{"compound": "Ga2AlB3P6", "space_group": "#156", "method": "PBE+D3", "electronic DOS in a window of about ±0.4 eV centered on the Fermi energy [states/eV per atom]": 0.266}
{"compound": "La2MnAl8", "space_group": "P4/mmm", "method": "DFT (PBE)", "electronic DOS in a window of about ±0.4 eV centered on the Fermi energy [states/eV per atom]": 0.546, "spin polarisation in the vicinity of the Fermi level [%]": -30.81, "largest local spin magnetic moment μ_spin [μ_B]": 1.819}
{"compound": "ZrNbRu2Si2", "space_group": "#6", "method": "SCAN", "electronic DOS in a window of about ±0.4 eV centered on the Fermi energy [states/eV per atom]": 0.545}
{"compound": "W2TiVO8", "space_group": "Pmmm", "method": "SCAN", "remark": "doubtful", "electronic DOS in a window of about ±0.4 eV centered on the Fermi energy [states/eV per atom]": 0.587}
{"compound": "Sn6SiC5", "space_group": "Cm", "system": "at 4 GPa", "method": "DFT-LDA", "electronic DOS in a window of about ±0.4 eV centered on the Fermi energy [states/eV per atom]": 0.259}
{"compound": "Nb3W3C5", "space_group": "Cm", "system": "+1.6% biaxial strain in the (001) plane, other dimensions held", "method": "r2SCAN meta-GGA", "electronic DOS in a window of about ±0.4 eV centered on the Fermi energy [states/eV per atom]": 0.391, "strain energy [meV atom⁻¹]": 10.29, "direction-averaged in-plane stress σ_ip (positive for tension) [GPa]": 8.640}
{"compound": "SnTe2 (tin ditelluride)", "space_group": "#227", "method": "PW91", "electronic DOS in a window of about ±0.4 eV centered on the Fermi energy [states/eV per atom]": 0.647}
{"compound": "Ba3SrRu2O9", "space_group": "#164", "method": "DFT (PBE)", "electronic DOS in a window of about ±0.4 eV centered on the Fermi energy [states/eV per atom]": 0.552, "spin polarisation in the vicinity of the Fermi level [%]": 14.27}
{"compound": "YSc5N6", "space_group": "#164", "system": "+1.2% biaxial strain in the (0001) plane", "method": "DFT (PBEsol)", "electronic DOS in a window of about ±0.4 eV centered on the Fermi energy [states/eV per atom]": 0.041, "strain energy [meV atom⁻¹]": 4.580, "direction-averaged in-plane stress σ_ip (positive for tension) [GPa]": 5.332}
{"compound": "FeNbTe4", "space_group": "Pm", "system": "+3% biaxial strain in the (001) plane", "method": "RPBE", "electronic DOS in a window of about ±0.4 eV centered on the Fermi energy [states/eV per atom]": 0.742}
{"compound": "TiVGa5", "space_group": "Pmc21", "system": "+2% biaxial strain in the (010) plane", "method": "DFT (PBEsol)", "electronic DOS in a window of about ±0.4 eV centered on the Fermi energy [states/eV per atom]": 0.499}
{"compound": "In2AlB3P6", "space_group": "#174", "method": "rev-vdW-DF2", "remark": "doubtful", "electronic DOS in a window of about ±0.4 eV centered on the Fermi energy [states/eV per atom]": 0.078}
{"compound": "Ta3Mo2CrN6", "space_group": "#156", "system": "-0.5% biaxial strain in the (0001) plane", "method": "DFT (PBE)", "electronic DOS in a window of about ±0.4 eV centered on the Fermi energy [states/eV per atom]": 0.431}
{"compound": "MgCd2Mn3Te6", "space_group": "#123", "system": "at 2 GPa", "method": "DFT-LDA", "electronic DOS in a window of about ±0.4 eV centered on the Fermi energy [states/eV per atom]": 0.446, "spin polarisation in the vicinity of the Fermi level [%]": -19.03, "largest local spin magnetic moment μ_spin [μ_B]": 4.386}
{"compound": "GeBiSbTe4", "space_group": "C2/m", "system": "-1% biaxial strain in the (001) plane", "method": "r2SCAN meta-GGA", "remark": "doubtful: the average over energy may be far from the value at the Fermi level itself, and can even change the other way", "electronic DOS in a window of about ±0.4 eV centered on the Fermi energy [states/eV per atom]": 0.400}
{"compound": "Y3Sc2AlN6", "space_group": "P3m1", "system": "P3m1 order with 7% unlike pairs", "method": "DFT (PBEsol)", "electronic DOS in a window of about ±0.4 eV centered on the Fermi energy [states/eV per atom]": 0.039}
{"compound": "TaMo3S6Se2", "space_group": "#6", "method": "PBE+D3(BJ)", "remark": "doubtful", "electronic DOS in a window of about ±0.4 eV centered on the Fermi energy [states/eV per atom]": 0.256}
{"compound": "InCuO", "space_group": "#67", "method": "rSCAN", "electronic DOS in a window of about ±0.4 eV centered on the Fermi energy [states/eV per atom]": 0.151}
{"compound": "Fe2CoNi", "space_group": "#25", "method": "r²SCAN+rVV10", "electronic DOS in a window of about ±0.4 eV centered on the Fermi energy [states/eV per atom]": 0.788, "spin polarisation in the vicinity of the Fermi level [%]": -67.21, "largest local spin magnetic moment μ_spin [μ_B]": 2.815}
{"compound": "CrPdOSe", "space_group": "#6", "system": "-1.5% uniaxial strain along [100]", "method": "DFT-LDA", "electronic DOS in a window of about ±0.4 eV centered on the Fermi energy [states/eV per atom]": 0.662, "largest local spin magnetic moment μ_spin [μ_B]": 1.909, "strain energy [meV atom⁻¹]": 1.253, "uniaxial stress (tension positive) [GPa]": -1.933}
{"compound": "VMo2N3", "space_group": "#164", "method": "r2SCAN meta-GGA", "electronic DOS in a window of about ±0.4 eV centered on the Fermi energy [states/eV per atom]": 0.454}
{"compound": "Ta4Co7Cu", "space_group": "#12", "system": "+0.5% biaxial strain in the (100) plane", "method": "DFT (PBEsol)", "electronic DOS in a window of about ±0.4 eV centered on the Fermi energy [states/eV per atom]": 1.349, "strain energy [meV atom⁻¹]": 0.859, "direction-averaged in-plane stress σ_ip (positive for tension) [GPa]": 2.484}
{"compound": "face-centered cubic cobalt", "system": "spins alternating (001) planes", "method": "r2SCAN meta-GGA", "electronic DOS in a window of about ±0.4 eV centered on the Fermi energy [states/eV per atom]": 1.107, "largest local spin magnetic moment μ_spin [μ_B]": 1.889, "total energy with respect to the ferromagnetically initialised solution [meV per Co atom]": 334.7, "experimental value": "Co (cubic close-packed (fcc), nanocrystalline, Fm-3m): ordered moment 1.8 μB (film, 21.6 nm, for Co, 300 K, SQUID magnetometry)"}
{"compound": "Hf2Zr3VN6", "space_group": "#5", "system": "-3% uniaxial strain along [010]", "method": "DFT (PBE)", "electronic DOS in a window of about ±0.4 eV centered on the Fermi energy [states/eV per atom]": 0.374}